DFT results

VCr3S6 [R-3]; r2SCAN+rVV10 (remark: not the ground state); magnetic moment: 1.1 μB/atom [expt.: V0.25Cr0.75S1.5 (alloy, R-3): saturation moment per atom = 0.092 μB (5 K, SQUID)]
AuMnO2 [No. 12]; MS-PBEl (remark: not the ground state); magnetic moment: 1.0 μB/atom
Li4IrO4 [No. 12]; HSE (remark: not the ground state); magnetic moment: 0.3 μB/atom
ScCo4Zn [F-43m], +3% uniaxial strain along [111]; GGA-PBEsol; magnetic moment: 0.7 μB/atom
Ni4Au [No. 166], pressure: 6 GPa; MS1; magnetic moment: 0.6 μB/atom
Ba2CrO4 [No. 139]; MVS; magnetic moment: 0.3 μB/atom
Nb2Mn3Si [No. 166]; OFR2; magnetic moment: 0.5 μB/atom
LaEu3Po4 [No. 221]; r²SCAN; magnetic moment: 2.7 μB/atom
AgMnO2 [No. 12], -2% (100) biaxial strain; GGA-PBEsol (remark: not the ground state); magnetic moment: 1.0 μB/atom
MnCoNi2Te8 [No. 12]; HSE (remark: not the ground state); magnetic moment: 0.3 μB/atom
Fe8Co2AlSn [No. 139]; r2SCAN+rVV10; magnetic moment: 2.0 μB/atom
Fe2TaGe [Fm-3m]; PBEsol+SOC; magnetic moment: 0.3 μB/atom
TiVNi2Si4 [P4/mmm]; optB86b-vdW; magnetic moment: 0.1 μB/atom
NiZrF6 [No. 148]; PBEsol+U; magnetic moment: 0.2 μB/atom
Fe3Sn2Pb [P-6m2]; BEEF-vdW; magnetic moment: 1.1 μB/atom
SrMn2Sb2 [No. 139], pressure: 0.5 GPa; GGA-PBEsol; magnetic moment: 0.0 μB/atom
Ba2FeWO6 [Fm-3m]; LAK; magnetic moment: 0.4 μB/atom
CoNiZnSn [No. 119], in the CoNiZnGe lattice; HSE12s; magnetic moment: 0.4 μB/atom
Hf2FePd9 [No. 164]; r²SCAN (remark: not the ground state); magnetic moment: 0.4 μB/atom
MnTiO3-I; mBEEF; magnetic moment: 0.0 μB/atom
CrPt4 [I4/m]; MS0 (remark: not the ground state); magnetic moment: 0.5 μB/atom
MoCo5 [P-62m]; HSE; magnetic moment: 1.5 μB/atom
CoPdAg2In [No. 156], +2.4% (0001) biaxial strain; HSE; magnetic moment: 0.4 μB/atom
MnCdZnO3 [P-3m1]; HSE (remark: not the ground state); magnetic moment: 0.8 μB/atom
Mn2OSe [No. 122], in the Cd2OSe lattice; HSE; magnetic moment: 2.5 μB/atom
Ti5MoN6 [No. 189], in the W5MoN6 lattice; optB88-vdW; magnetic moment: 0.2 μB/atom
Ti2CuPd5 [No. 139], -1.2% (001) biaxial strain; DFT-LDA; magnetic moment: 0.1 μB/atom
VO2(R), pressure: 10 GPa; BEEF-vdW; magnetic moment: 0.3 μB/atom
Sc3CoIn2 [No. 123]; WC; magnetic moment: 0.1 μB/atom
Zr2ScFe3Pt6 [C2/m]; r²SCAN; magnetic moment: 0.6 μB/atom
NiZnSi [No. 47], in the NiZnGa lattice; GGA-PBEsol; magnetic moment: 0.0 μB/atom
Sc2MnFeAu8 [No. 139]; LDA (VWN); magnetic moment: 0.6 μB/atom